1. ZrSiTe (space group #129): rev-vdW-DF2 volume 22.4 Å³/atom [measured: volume = 21.58 Å³/atom (diffraction)]
2. HfTe2 (space group #164): r2SCAN+rVV10 volume 30.9 Å³/atom
3. WMo3N4 (space group #12): PET-MAD-S 1.6 (machine-learned potential) volume 10.0 Å³/atom
4. Ga3AgSn (space group #160): PET-OMat-S (machine-learned potential) (remark: doubtful: it relaxed to a cell whose proportions differ from the given one's by over 8%) volume 20.7 Å³/atom
5. SnGeSb4Se8 (space group #8), +3% biaxial strain in the (010) plane: PET-OMat-S (machine-learned potential) volume 31.0 Å³/atom
6. MnO2 (space group #205), spins alternating (001) planes: PBEsol volume 8.3 Å³/atom [measured: MnO2 (P42/mnm): volume = 9.25 Å³/atom (diffraction)]
7. TiO2 (space group #227): PET-OMAD-S (machine-learned potential) volume 24.1 Å³/atom [measured: TiO2 (P42/mnm): volume = 10.41 Å³/atom (diffraction)]
8. W4S7Se (space group Cm): GFN1-xTB (tight binding) volume 17.3 Å³/atom